Simulation summary

| Formula | Symmetry | Theory | r2SCAN Reuss-averaged bulk modulus at 300 K [GPa] | experimental value |
|---|---|---|---|---|
| perovskite GdVO₃ | - | r2SCAN, Reuss's bound at 300 K | 183.0 | - |
| Mn₆Sn₂CN | P4/mmm, #123 | r2SCAN, Reuss's bound at 300 K | 92.9 | - |
| Ta₄MoC₄ | P3m1, #156 | r2SCAN, Reuss's bound at 300 K | 298.5 | - |
| Nb₃S₂ | I4/mmm, #139 | r2SCAN+rVV10, Reuss's bound at 300 K | 43.2 | - |
| scheelite hafnium germanate | - | r2SCAN, Reuss's bound at 300 K | 227.4 | bulk modulus = 242 GPa |
| lutetium stannate (Lu₂Sn₂O₇) | Fd3̄m, #227 | r2SCAN, Reuss's bound at 300 K | 184.2 | - |
| quaternary Heusler MnCoNiSn | F-43m | r2SCAN, Reuss's bound at 300 K | 145.9 | - |
| dicalcium ruthenate (Ca₂RuO₄) | P2₁/c, #14 | r2SCAN, Reuss's bound at 300 K | 130.0 | - |
| ScPdZn | Pnma, #62 | r2SCAN, Reuss's bound at 300 K | 99.5 | - |
| monoclinic bismuth trioxide | - | r2SCAN+rVV10, Reuss's bound at 300 K | 58.2 | bulk modulus = 85.4 GPa (alpha, monoclinic, powder, 300 K, high-pressure synchrotron XRD) |
| WGeAs | C2/m, #12 | r2SCAN, Reuss's bound at 300 K | 157.5 | - |
| MgNiP | Pnma, #62 | r2SCAN, Reuss's bound at 300 K | 119.1 | - |